Simulation summary

| Crystal | Symmetry | System | experimental value | Theory | Remark | Result |
|---|---|---|---|---|---|---|
| CoAuC₂ | Amm2 | - | - | DFT-LDA | - | total magnetic moment per atom 0.41 μ_B/atom |
| Sc₃InN₄ | P2₁/m | ε_[100] = -0.75%, uniaxial | - | DFT (PBE) | - | atomic volume 11.8 Å^3/atom |
| Pb₂ZrTiO₆ | Fm-3m | - | - | WC | - | electron effective mass 0.73 m₀ |
| NiFe | C2/m | under biaxial strain of -1.5% in the (001) plane | unstrained NiFe (alloy, Fm-3m): ordered moment = 2.6 μB (for Fe, neutron diffuse scattering) | DFT-LDA | - | mean density of states in a window of roughly ±0.2 eV centred on EF 0.845 states/eV per atom; ⟨vF⟩ 3.141 10⁵ m/s; spin polarization around the Fermi energy -60.13 %; largest on-site spin moment 2.641 Bohr magnetons |
| ZrWMo₄N₆ | P3m1 | ε_[1-100] = +1.2%, uniaxial | - | PET-MAD-S 1.6 (machine-learned potential) | - | strain energy Es 1.481 meV atom⁻¹; uniaxial stress (+ tensile, − compressive) 3.812 GPa |
| TlBi | R-3m | - | - | PBEsol+D3 | doubtful: it includes the strain energy of another functional's geometry | formation energy per atom 0.01 eV/atom |
| CdHgBe₂S₄ | P3m1 | ε_[0001] = -1.5%, uniaxial | - | DFT (PBEsol) | - | strain energy Es 1.782 meV atom⁻¹; uniaxial stress (+ tensile, − compressive) -1.957 GPa |
| AgCoO₂ | P4/mmm | - | - | DFT (PBE) | not the ground state | atomic volume 11.5 Å^3/atom |
| WMoS3Se | P3m1 | -3% biaxial strain in the (0001) plane | - | GFN1-xTB (tight binding) | - | strain energy Es 21.50 meV atom⁻¹; avg. in-plane stress (+ = tension) -6.818 GPa |
| NaLiZnS₂ | I-4m2 | - | - | DFT (PBEsol) | without LO-TO splitting | highest phonon wavenumber at q = 0 (without LO–TO splitting) 450 cm-1 |
| MoAg | Pmma | - | - | DFT (PBE) | - | mean density of states in a window of roughly ±0.2 eV centred on EF 0.845 states/eV per atom; ⟨vF⟩ 3.731 10⁵ m/s |
| ZnSnO₃ | Pnma | at the lattice parameters of CdSnO₃ | - | GLLB-SC | - | electron effective mass 0.23 m₀ |
| Nb₃Mo₃NiAl | Pmm2 | - | - | PET-OMat-S (machine-learned potential) | - | formation energy per atom -0.11 eV/atom |
| monoclinic ZrO₂ | - | - | volume = 11.74 Å³/atom (diffraction) | DFT (PBE) | - | atomic volume 12.0 Å^3/atom |
| HfO2 | C2/m | - | - | vdW-DF2 | doubtful | hole effective mass mh* harmonically averaged over directions 3.849 m₀ |
| In₃AlN₄ | Pc | biaxially strained by +2% in the (001) plane, cell otherwise fixed | - | DFT (r2SCAN) | - | calculated VBM–CBM gap 0.60 eV |
| bcc In | - | - | In (I4/mmm): volume = 25.49 Å³/atom (diffraction) | DFT (PBEsol) | - | atomic volume 25.7 Å^3/atom |
| Na₄SbNbAs₄ | I222 | - | - | DFT (PBE) | - | calculated VBM–CBM gap 1.22 eV |
| PtS | P42/m | - | PtS (tetragonal, B17, P42/mmc): optical gap = 0.8 eV (polycrystal) | DFT (PBEsol) | - | calculated VBM–CBM gap 0.21 eV |
| MoS2 | - | sheet | - | DFT (r2SCAN) | without LO-TO splitting | highest phonon wavenumber at q = 0 (without LO–TO splitting) 468 cm-1 |
| zinc blende GaN | - | - | GaN (P63mc): volume = 11.52 Å³/atom (diffraction) | LAK | - | atomic volume 11.8 Å^3/atom |
| MoPdGe | P-62m | - | - | DFT (PBE) | - | ρ 9.864 g/cm3; average nearest-neighbor distance ⟨dNN⟩ 2.512 Å; unit-cell parameter a 6.385 Å; cell length c 3.933 Å; ⟨dNN⟩ (Mo site, 11-fold coordination) 2.870 Å |
| MoW₃ | Fm-3m | - | - | PET-MAD-S 1.6 (machine-learned potential) | - | atomic volume 15.9 Å^3/atom |
| Ni₃Al₄ | C2/m | at the lattice parameters of Ni₃Sn₄ | - | DFT (r2SCAN) | - | mean density of states in a window of roughly ±0.2 eV centred on EF 0.514 states/eV per atom |